Computed values

| Compound | Symmetry | Case | Method | Remark | Result | lab value |
|---|---|---|---|---|---|---|
| MgIn$_{12}$Sn$_{3}$ | P4/mmm, no. 123 | neutral vacant In site (VIn) (site 1 of 5), 32-atom supercell | DFT-r2SCAN | doubtful: the cell, or its vacuum, may be too small for this result | avg. 1NN radial relaxation around the defect (+ outward, − inward) -0.078 Å | - |
| TaNbN$_{2}$ | P321, no. 150 | substitutional F on the N site (FN) (next to 2 Nb and 3 Ta), 1/18 substitution | DFT-HSE06 | - | DOS within ~0.4 eV of E$_{F}$ 0.190 states/eV per atom | - |
| CuAsSe | Pnma, no. 62 | neutral Cu self-interstitial (Cu$_{\mathrm{i}}$), pure-element reservoirs, 24-atom supercell | DFT-r2SCAN | - | formation energy 1.3 eV | - |
| BaLa$_{2}$Se$_{3}$ | P$\bar{3}$m1, no. 164 | - | r²SCAN+SOC | - | DOS within ~0.4 eV of E$_{F}$ 0.451 states/eV per atom | - |
| MoCo$_{2}$Pt (100) surface | I$\bar{4}$m2, no. 119 | film 3.7 angstroms in thickness | DFT-r2SCAN | - | avg. NN distance r$_{NN}$ 2.528 Å; slab thickness between the outermost nuclei 1.855 Å; shortest nearest-neighbor distance 2.508 Å | - |
| ScAgZn2 | Fm-3m | Lu substituting for Sc, 1 in 8 | DFT-r2SCAN | - | a 6.417 Å; average distance from the dopant site to its 8 nearest neighbors 2.825 Å; atomic volume change ΔΩ/Ω$_{0}$ 0.845 % | - |
| Zr$_{2}$ZnIn (100) surface | I4/mmm, no. 139 | film 10.8 angstroms in thickness | DFT-HSE06 | - | calculated band gap 0.0 eV | - |
| In$_{2}$GaAl$_{3}$Sb$_{6}$ | P1, no. 1 | substitutional Ge on the Al site (GeAl) (site 1 of 2), 1/9 substitution | DFT-HSE06 | - | calculated widest gap in the density of states around E$_{F}$ 0.802 eV; calculated highest occupied to lowest unoccupied eigenvalue gap 0.000 eV | - |
| MnNi$_{5}$ (010) surface | Cmmm, no. 65 | film 10.5 angstroms in thickness | DFT-r2SCAN | - | calculated band gap 0.0 eV | - |
| rutile TiO$_{2}$ (110) surface | P4$_{2}$/mnm, no. 136 | film 13.0 angstroms in thickness | DFT-r2SCAN | - | valence band maximum below the vacuum level 7.7 eV | ionisation energy 8 eV ((110) face) |
| MgCd2Hg2S5 | Imm2 | - | DFT-PBEsol | - | calculated band gap 0.6 eV | - |
| Ge$_{3}$SiC | C2/m, no. 12 | neutral vacant Ge site (VGe) (next to 1 C), 30-atom supercell | DFT-r2SCAN | - | maximum change in position of a host atom 0.474 Å | - |